- Sn₄SSe₂Te (No. 6): rev-vdW-DF2 mean atomic volume 28 Å3/atom
- BiAgLi₂ (No. 216): r2SCAN mean atomic volume 20 Å3/atom; vs expt.: volume = 19.10 Å³/atom (diffraction)
- BiSbS₃, ultrathin sheet, two layers, parallel, S over S: PBE+D3(BJ) computed Eg 0.8 eV
- AlY₂LaO₆ (No. 146): SevenNet-0 (machine-learned potential) formation energy -3.3 eV atom⁻¹
- GaBP₂O₈ (No. 81), 2 + 2 superlattice: PBEsol density 3.012 g/cm3, average nearest-neighbour interatomic distance 1.535 Å, lattice constant a 4.525 Å, lattice parameter c 14.57 Å, mean separation ⟨d⟩ between gallium and its 4 closest neighbors 1.819 Å, mean separation ⟨d⟩ between boron and its 4 closest neighbors 1.476 Å
- In₂EuSiGe (No. 99), 1 + 1 superlattice: PBEsol density 5.779 g/cm3, average nearest-neighbour interatomic distance 2.824 Å, lattice constant a 4.385 Å, lattice parameter c 7.207 Å, mean separation ⟨d⟩ between silicon and its 5 closest neighbors 2.948 Å, mean separation ⟨d⟩ between germanium and its 5 closest neighbors 2.792 Å
- TiNbRu2 (P4/mmm): PBE DOS near EF (about ±0.4 eV) 0.759 states/eV per atom
- VCoCuAl (P4mm): PBEsol (remark: doubtful) formation energy -0.2 eV atom⁻¹
- InGaTe2, sheet, two layers, parallel, Te over Te: PBE+D3(BJ) (remark: doubtful) ionisation energy 5.2 eV
- CdCl₂, ultrathin sheet, two layers, turned 180°, Cl over Cl: HSE06 computed Eg 5.0 eV
- BInP₂ (No. 115): PBE formation energy 0.1 eV atom⁻¹
- InGaSe2, sheet: LDA (remark: doubtful) electron affinity 4.8 eV
- ZrHfSe₂Te₂ (No. 8), 1 + 1 superlattice: r2SCAN+D3(BJ)-ATM DOS near EF (about ±0.4 eV) 0.154 states/eV per atom
- AlYN₂ (No. 156): PET-MAD-S 1.6 (machine-learned potential) formation energy -1.4 eV atom⁻¹
- PdNiPt₂Ge₂Si₂ (No. 6), 1 + 1 superlattice: PBEsol mean separation ⟨d⟩ between nickel and its 10 closest neighbors 2.623 Å, mean separation ⟨d⟩ between palladium and its 10 closest neighbors 2.633 Å
- GaIn₂AsPSb (No. 6), 1 + 1 superlattice: PET-OMat-S (machine-learned potential) mean atomic volume 29 Å3/atom
- AgCoEuBaAs₂ (No. 25), 1 + 1 superlattice: PBEsol (remark: doubtful) DOS near EF (about ±0.4 eV) 1.263 states/eV per atom, spin polarisation of the electronic states near the Fermi level 42.31 %
- YLaCF (No. 160), 1 + 1 superlattice: PBEsol DOS near EF (about ±0.4 eV) 0.344 states/eV per atom
- InAg (No. 12): PBEsol formation energy 0.0 eV atom⁻¹
- Bi₂SeTe₂, ultrathin sheet, two layers, turned 180°, Te over Te: HSE06 computed Eg 1.1 eV
- PdPtSi (No. 119): LDA mean atomic volume 15 Å3/atom
- LaLuGeI2, sheet, two layers, turned 180°, I over Lu: HSE06 (remark: doubtful: the run may have ended in a false, metastable or unconverged electronic or spin state) computed Eg 0.3 eV
- ordered Mo₀.₅W₀.₅Re₃ (No. 187), 1 + 1 superlattice: MS2 (remark: doubtful: it includes the strain energy of another functional's geometry) formation energy 0.1 eV atom⁻¹
- ZnCd₃TeSSe₂ (No. 6), 3 + 3 superlattice: PET-OMAD-S+D3(BJ) (machine-learned potential) (remark: doubtful: the cells may differ in a second way, such as a distortion that only some of them made, so their differences needn't come from the stated change) formation energy -0.5 eV atom⁻¹
- ordered ZrBr₁.₅Cl₁.₅ (No. 189): PBE+D3(BJ) mean atomic volume 29 Å3/atom
- Ti₂PbBaO₆ (No. 25), 1 + 1 superlattice: GLLB-SC direction-averaged hole mass mh (harmonic mean) 0.742 m0
- Pt₃As (No. 139): PBE DOS near EF (about ±0.4 eV) 0.565 states/eV per atom
- Zn₂MgCdSe₄ (No. 156): PET-OMat-S+D3(BJ) (machine-learned potential) bulk modulus B 55 GPa
- GaInPAs (No. 25), 1 + 1 superlattice: r2SCAN bulk modulus B 70 GPa
- WS₂, ultrathin sheet, two layers, turned 180°, S over S: r2SCAN+rVV10 interlayer binding energy of the bilayer 0.218 J/m²
- GeGaSbTe₄, ultrathin sheet, two layers, parallel, Te over Te: LDA DOS near EF (about ±0.2 eV) 0.657 states/eV per atom
- CoMnAs₂P₂ (No. 10), 1 + 1 superlattice: PBEsol magnetic moment 0.1 μB/atom